* InAgAu2Cu (P3m1): PBEsol+SOC density of states within about 0.2 eV of the Fermi energy 0.302 states/eV per atom
* ordered In0.8Al0.2N (Imm2): PBEsol average volume per atom 14 Å³ per atom
* ZnSiAsP (I212121): r²SCAN+rVV10 calculated min. direct gap 1.451 eV
* MoTaSSe3 (P3m1): LDA density of states within about 0.2 eV of the Fermi energy 0.440 states/eV per atom
* MgNaRbO2 (C2/c), at 20 GPa: r2SCAN largest Mg–ligand distance in the first coordination shell 1.920 Å, volume change -19.25 %
* CuBa2O2F2 (I4/mmm): TM density of states within about 0.2 eV of the Fermi energy 0.107 states/eV per atom
* PbPdS4 (C2/m): rVV10 E_form -0.2 eV per atom
* Pt5Au (P4/mmm): r2SCAN density of states within about 0.2 eV of the Fermi energy 1.423 states/eV per atom
* ordered BaMgTe0.5Se1.5 (Pm): r2SCAN mass per unit volume 4.881 g/cm3, average nearest-neighbor distance 2.931 Å, lattice parameter a 7.433 Å, lattice parameter b 4.266 Å, c-axis lattice parameter 7.777 Å, lattice angle β of the conventional cell 108.4 °
* MgScCu4 (F-43m), -2% uniaxial strain along [111]: r2SCAN lattice parameter a 6.978 Å, mass per unit volume 6.324 g/cm3, average nearest-neighbor distance 2.576 Å, shortest Cu–neighbor distance in the first coordination shell 2.438 Å, largest Cu–ligand distance in the first coordination shell 2.499 Å, average lateral strain 0.490 %
* MoNbV2C3 (R3m): vdW-DF-cx density of states within about 0.2 eV of the Fermi energy 0.577 states/eV per atom
* MoNbSe3Te (P3m1), -1% (0001) biaxial strain: LDA density of states within about 0.2 eV of the Fermi energy 0.518 states/eV per atom
* Mg3Sc4Ru (P4/mmm): HSE06 (remark: doubtful: the average over energy may be far from the value at the Fermi level itself, and can even change the other way) density of states within about 0.2 eV of the Fermi energy 0.343 states/eV per atom
* Ca3AsFBr2 (P4/mmm): r2SCAN average volume per atom 27 Å³ per atom
* CdI2-type hafnium diselenide, +2% uniaxial strain parallel to [0001]: r²SCAN+D3(BJ) strain energy per atom 0.899 meV per atom, uniaxial tensile stress (negative in compression) 0.617 GPa
* ordered Ga0.5Al0.5N (P4/mmm), -2% (100) biaxial strain: PBEsol average volume per atom 9 Å³ per atom
* Zn3LiRbO4 (Cm): HSE06 calculated min. direct gap 3.393 eV
* TaCs3Te2Po2 (Fmm2): PBEsol directionally averaged hole effective mass (harmonic mean) 0.921 mₑ
* Ga2CdTi (P4/mmm): HSE06 bulk modulus B_0 102 GPa
* ordered In0.2Ga0.2Al0.6As (Imm2): PET-MAD-S 1.6 (machine-learned potential) bulk modulus B_0 65 GPa
* Au2AgNiIn2 (C2): r2SCAN frequency of the lowest Γ-point optical mode (negative values denote imaginary frequencies) 31.51 cm⁻¹
* MgAl2HfO6 (R3): r2SCAN (remark: doubtful) directionally averaged hole effective mass (harmonic mean) 1.141 mₑ
* ordered In0.4Ga0.4Al0.2N (R3m): LDA calculated energy gap 0.6 eV
* Ca2Rh (I4/mmm): r2SCAN E_form -0.3 eV per atom
* AlZn2Ca (R-3m): PET-OMAD-S (machine-learned potential) frequency of the lowest Γ-point optical mode (negative values denote imaginary frequencies) 126.0 cm⁻¹
* FeSi (Pm-3m): TPSS density of states within about 0.2 eV of the Fermi energy 0.309 states/eV per atom, average v_F 1.606 10⁵ m/s
* TlGeSbBr6 (P312): HSE06 calculated min. direct gap 2.800 eV
* Nb4Ru3Al (P4/mmm): HSE06 calculated energy gap 0.0 eV
* β-cristobalite-type GeO2 (I-42d), +1.2% uniaxial strain along [001]: r2SCAN average volume per atom 16 Å³ per atom; vs lab value: unstrained GeO2 (P42/mnm): volume 9.20 Å³/atom (diffraction)
* Cd3Hg3Se2TeS3 (Cm): PET-OMAD-S (machine-learned potential) bulk modulus B_0 52 GPa
* SnSi4Ge2C (Cm), -4.5% (001) biaxial strain: HISS calculated energy gap 0.0 eV
* ordered BaZr0.5Ti0.5O3 (Fm-3m): LDA average volume per atom 13 Å³ per atom